* orthorhombic Mg$_{2}$OS (Pmmn): Boltzmann equation in r2SCAN off-diagonal share of κ$_{lat}$ at 300 K with the r2SCAN meta-GGA 4.52 %, κ$_{L}$,max/κ$_{L}$,min at 300 K (r2SCAN, BTE) 1.92, 300 K lattice thermal conductivity (LTC) in the lowest-κ direction from r2SCAN Boltzmann transport calculations 6.26 W/(m K), mean phonon Γ/ω (r2SCAN, 300 K) 1.7 %, Tr(κ$_{L}$)/3 at 300 K from DFT (r2SCAN) and the Boltzmann transport equation 8.78 W/(m K)
* AgCuCdSiS4 (I-4): Boltzmann equation in r2SCAN off-diagonal share of κ$_{lat}$ at 300 K with the r2SCAN meta-GGA 7.70 %, κ$_{L}$,max/κ$_{L}$,min at 300 K (r2SCAN, BTE) 1.39, 300 K lattice thermal conductivity (LTC) in the lowest-κ direction from r2SCAN Boltzmann transport calculations 1.28 W/(m K), mean phonon Γ/ω (r2SCAN, 300 K) 4.1 %, Tr(κ$_{L}$)/3 at 300 K from DFT (r2SCAN) and the Boltzmann transport equation 1.62 W/(m K)
* cubic ordered Sr$_{0.25}$Ca$_{0.75}$O (Pm-3m): Boltzmann equation in r2SCAN off-diagonal share of κ$_{lat}$ at 300 K with the r2SCAN meta-GGA 3.28 %, κ$_{L}$,max/κ$_{L}$,min at 300 K (r2SCAN, BTE) 1.00, 300 K lattice thermal conductivity (LTC) in the lowest-κ direction from r2SCAN Boltzmann transport calculations 10.97 W/(m K), mean phonon Γ/ω (r2SCAN, 300 K) 2.9 %, Tr(κ$_{L}$)/3 at 300 K from DFT (r2SCAN) and the Boltzmann transport equation 10.97 W/(m K)
* wurtz-stannite AgCd$_{2}$GaS$_{4}$: Boltzmann equation in r2SCAN off-diagonal share of κ$_{lat}$ at 300 K with the r2SCAN meta-GGA 5.36 %, κ$_{L}$,max/κ$_{L}$,min at 300 K (r2SCAN, BTE) 1.12, 300 K lattice thermal conductivity (LTC) in the lowest-κ direction from r2SCAN Boltzmann transport calculations 1.81 W/(m K), mean phonon Γ/ω (r2SCAN, 300 K) 2.2 %, Tr(κ$_{L}$)/3 at 300 K from DFT (r2SCAN) and the Boltzmann transport equation 1.93 W/(m K)
* rhombohedral Li$_{3}$LuO$_{3}$ (R-3): Boltzmann equation in r2SCAN off-diagonal share of κ$_{lat}$ at 300 K with the r2SCAN meta-GGA 10.6 %, κ$_{L}$,max/κ$_{L}$,min at 300 K (r2SCAN, BTE) 1.18, 300 K lattice thermal conductivity (LTC) in the lowest-κ direction from r2SCAN Boltzmann transport calculations 4.02 W/(m K), mean phonon Γ/ω (r2SCAN, 300 K) 3.7 %, Tr(κ$_{L}$)/3 at 300 K from DFT (r2SCAN) and the Boltzmann transport equation 4.52 W/(m K)
* hexagonal SrBe$_{3}$O$_{4}$ (P-62c): Boltzmann equation in r2SCAN off-diagonal share of κ$_{lat}$ at 300 K with the r2SCAN meta-GGA 5.13 %, κ$_{L}$,max/κ$_{L}$,min at 300 K (r2SCAN, BTE) 1.05, 300 K lattice thermal conductivity (LTC) in the lowest-κ direction from r2SCAN Boltzmann transport calculations 9.04 W/(m K), mean phonon Γ/ω (r2SCAN, 300 K) 1.8 %, Tr(κ$_{L}$)/3 at 300 K from DFT (r2SCAN) and the Boltzmann transport equation 9.31 W/(m K)
* orthorhombic BaCaSn (Pnma): Boltzmann equation in r2SCAN off-diagonal share of κ$_{lat}$ at 300 K with the r2SCAN meta-GGA 4.58 %, κ$_{L}$,max/κ$_{L}$,min at 300 K (r2SCAN, BTE) 1.19, 300 K lattice thermal conductivity (LTC) in the lowest-κ direction from r2SCAN Boltzmann transport calculations 1.50 W/(m K), mean phonon Γ/ω (r2SCAN, 300 K) 1.4 %, Tr(κ$_{L}$)/3 at 300 K from DFT (r2SCAN) and the Boltzmann transport equation 1.60 W/(m K)
* rhombohedral trimanganese tellurate (Mn$_{3}$TeO$_{6}$) (R-3): Boltzmann equation in r2SCAN off-diagonal share of κ$_{lat}$ at 300 K with the r2SCAN meta-GGA 14.75 %, mean phonon Γ/ω (r2SCAN, 300 K) 3.4 %
* monoclinic Zn$_{2}$Al$_{2}$S$_{5}$ (P2$_{1}$): Boltzmann equation in r2SCAN off-diagonal share of κ$_{lat}$ at 300 K with the r2SCAN meta-GGA 1.46 %, κ$_{L}$,max/κ$_{L}$,min at 300 K (r2SCAN, BTE) 1.38, 300 K lattice thermal conductivity (LTC) in the lowest-κ direction from r2SCAN Boltzmann transport calculations 7.60 W/(m K), mean phonon Γ/ω (r2SCAN, 300 K) 1.1 %, Tr(κ$_{L}$)/3 at 300 K from DFT (r2SCAN) and the Boltzmann transport equation 8.85 W/(m K)
* kesterite Ag2ZnGeS4 (I-4): Boltzmann equation in r2SCAN off-diagonal share of κ$_{lat}$ at 300 K with the r2SCAN meta-GGA 16.1 %, κ$_{L}$,max/κ$_{L}$,min at 300 K (r2SCAN, BTE) 1.22, 300 K lattice thermal conductivity (LTC) in the lowest-κ direction from r2SCAN Boltzmann transport calculations 0.66 W/(m K), mean phonon Γ/ω (r2SCAN, 300 K) 4.2 %, Tr(κ$_{L}$)/3 at 300 K from DFT (r2SCAN) and the Boltzmann transport equation 0.76 W/(m K)
* tetragonal strontium gallium tantalate (Sr$_{2}$GaTaO$_{6}$) (I4/m): Boltzmann equation in r2SCAN off-diagonal share of κ$_{lat}$ at 300 K with the r2SCAN meta-GGA 12.4 %, κ$_{L}$,max/κ$_{L}$,min at 300 K (r2SCAN, BTE) 1.21, 300 K lattice thermal conductivity (LTC) in the lowest-κ direction from r2SCAN Boltzmann transport calculations 4.16 W/(m K), mean phonon Γ/ω (r2SCAN, 300 K) 3.1 %, Tr(κ$_{L}$)/3 at 300 K from DFT (r2SCAN) and the Boltzmann transport equation 4.45 W/(m K)
* hexagonal YGaO$_{3}$ (P6$_{3}$cm): Boltzmann equation in r2SCAN off-diagonal share of κ$_{lat}$ at 300 K with the r2SCAN meta-GGA 6.80 %, κ$_{L}$,max/κ$_{L}$,min at 300 K (r2SCAN, BTE) 1.54, 300 K lattice thermal conductivity (LTC) in the lowest-κ direction from r2SCAN Boltzmann transport calculations 9.55 W/(m K), mean phonon Γ/ω (r2SCAN, 300 K) 2.8 %, Tr(κ$_{L}$)/3 at 300 K from DFT (r2SCAN) and the Boltzmann transport equation 11.27 W/(m K)
* orthorhombic CsDyBeTe$_{3}$ (Cmcm): Boltzmann equation in r2SCAN off-diagonal share of κ$_{lat}$ at 300 K with the r2SCAN meta-GGA 9.15 %, κ$_{L}$,max/κ$_{L}$,min at 300 K (r2SCAN, BTE) 3.80, 300 K lattice thermal conductivity (LTC) in the lowest-κ direction from r2SCAN Boltzmann transport calculations 0.35 W/(m K), mean phonon Γ/ω (r2SCAN, 300 K) 4.3 %, Tr(κ$_{L}$)/3 at 300 K from DFT (r2SCAN) and the Boltzmann transport equation 0.81 W/(m K)
* hexagonal KLiS (P6$_{3}$/mmc): Boltzmann equation in r2SCAN off-diagonal share of κ$_{lat}$ at 300 K with the r2SCAN meta-GGA 2.39 %, κ$_{L}$,max/κ$_{L}$,min at 300 K (r2SCAN, BTE) 1.60, 300 K lattice thermal conductivity (LTC) in the lowest-κ direction from r2SCAN Boltzmann transport calculations 2.75 W/(m K), mean phonon Γ/ω (r2SCAN, 300 K) 1.9 %, Tr(κ$_{L}$)/3 at 300 K from DFT (r2SCAN) and the Boltzmann transport equation 3.86 W/(m K)
* rhombohedral MgAl$_{10}$O$_{16}$ (R3m): Boltzmann equation in r2SCAN off-diagonal share of κ$_{lat}$ at 300 K with the r2SCAN meta-GGA 6.02 %, κ$_{L}$,max/κ$_{L}$,min at 300 K (r2SCAN, BTE) 1.03, 300 K lattice thermal conductivity (LTC) in the lowest-κ direction from r2SCAN Boltzmann transport calculations 25.18 W/(m K), mean phonon Γ/ω (r2SCAN, 300 K) 0.8 %, Tr(κ$_{L}$)/3 at 300 K from DFT (r2SCAN) and the Boltzmann transport equation 25.75 W/(m K)
* perovskite potassium zinc trifluoride (Pm-3m): Boltzmann equation in r2SCAN off-diagonal share of κ$_{lat}$ at 300 K with the r2SCAN meta-GGA 12.7 %, κ$_{L}$,max/κ$_{L}$,min at 300 K (r2SCAN, BTE) 1.00, 300 K lattice thermal conductivity (LTC) in the lowest-κ direction from r2SCAN Boltzmann transport calculations 3.32 W/(m K), mean phonon Γ/ω (r2SCAN, 300 K) 6.1 %, Tr(κ$_{L}$)/3 at 300 K from DFT (r2SCAN) and the Boltzmann transport equation 3.32 W/(m K); vs experiment: thermal conductivity 5.5 W/(m K) (295 K)
* orthorhombic distrontium germanide (Pnma): Boltzmann equation in r2SCAN off-diagonal share of κ$_{lat}$ at 300 K with the r2SCAN meta-GGA 16.24 %, κ$_{L}$,max/κ$_{L}$,min at 300 K (r2SCAN, BTE) 1.08, 300 K lattice thermal conductivity (LTC) in the lowest-κ direction from r2SCAN Boltzmann transport calculations 1.17 W/(m K), mean phonon Γ/ω (r2SCAN, 300 K) 2.6 %, Tr(κ$_{L}$)/3 at 300 K from DFT (r2SCAN) and the Boltzmann transport equation 1.22 W/(m K)
* rock-salt magnesium selenide (Fm-3m): Boltzmann equation in r2SCAN off-diagonal share of κ$_{lat}$ at 300 K with the r2SCAN meta-GGA 1.02 %, κ$_{L}$,max/κ$_{L}$,min at 300 K (r2SCAN, BTE) 1.00, 300 K lattice thermal conductivity (LTC) in the lowest-κ direction from r2SCAN Boltzmann transport calculations 10.68 W/(m K), mean phonon Γ/ω (r2SCAN, 300 K) 3.2 %, Tr(κ$_{L}$)/3 at 300 K from DFT (r2SCAN) and the Boltzmann transport equation 10.68 W/(m K)
* BaAl(BO3)F2 (P-62c): Boltzmann equation in r2SCAN off-diagonal share of κ$_{lat}$ at 300 K with the r2SCAN meta-GGA 7.20 %, κ$_{L}$,max/κ$_{L}$,min at 300 K (r2SCAN, BTE) 1.16, 300 K lattice thermal conductivity (LTC) in the lowest-κ direction from r2SCAN Boltzmann transport calculations 2.74 W/(m K), mean phonon Γ/ω (r2SCAN, 300 K) 2.2 %, Tr(κ$_{L}$)/3 at 300 K from DFT (r2SCAN) and the Boltzmann transport equation 3.02 W/(m K)
* Cu2ZnSiTeS3 (Cm): Boltzmann equation in r2SCAN off-diagonal share of κ$_{lat}$ at 300 K with the r2SCAN meta-GGA 1.70 %, κ$_{L}$,max/κ$_{L}$,min at 300 K (r2SCAN, BTE) 1.27, 300 K lattice thermal conductivity (LTC) in the lowest-κ direction from r2SCAN Boltzmann transport calculations 5.11 W/(m K), mean phonon Γ/ω (r2SCAN, 300 K) 2.9 %, Tr(κ$_{L}$)/3 at 300 K from DFT (r2SCAN) and the Boltzmann transport equation 5.65 W/(m K)
* tetragonal Ga$_{2}$MoO$_{6}$ (P4$_{2}$/mnm): Boltzmann equation in r2SCAN off-diagonal share of κ$_{lat}$ at 300 K with the r2SCAN meta-GGA 21.28 %, κ$_{L}$,max/κ$_{L}$,min at 300 K (r2SCAN, BTE) 1.16, 300 K lattice thermal conductivity (LTC) in the lowest-κ direction from r2SCAN Boltzmann transport calculations 4.21 W/(m K), mean phonon Γ/ω (r2SCAN, 300 K) 6.0 %, Tr(κ$_{L}$)/3 at 300 K from DFT (r2SCAN) and the Boltzmann transport equation 4.67 W/(m K)
* Ag2FeSnS4 (I-4): Boltzmann equation in r2SCAN off-diagonal share of κ$_{lat}$ at 300 K with the r2SCAN meta-GGA 10.04 %, mean phonon Γ/ω (r2SCAN, 300 K) 3.7 %
* Ag2SnTe2Se (Cmc21): Boltzmann equation in r2SCAN off-diagonal share of κ$_{lat}$ at 300 K with the r2SCAN meta-GGA 13.67 %, κ$_{L}$,max/κ$_{L}$,min at 300 K (r2SCAN, BTE) 1.14, 300 K lattice thermal conductivity (LTC) in the lowest-κ direction from r2SCAN Boltzmann transport calculations 0.60 W/(m K), mean phonon Γ/ω (r2SCAN, 300 K) 7.5 %, Tr(κ$_{L}$)/3 at 300 K from DFT (r2SCAN) and the Boltzmann transport equation 0.63 W/(m K)
* triclinic Fe$_{5}$(PO$_{4}$)$_{4}$ (P-1): Boltzmann equation in r2SCAN off-diagonal share of κ$_{lat}$ at 300 K with the r2SCAN meta-GGA 18.67 %, mean phonon Γ/ω (r2SCAN, 300 K) 3.3 %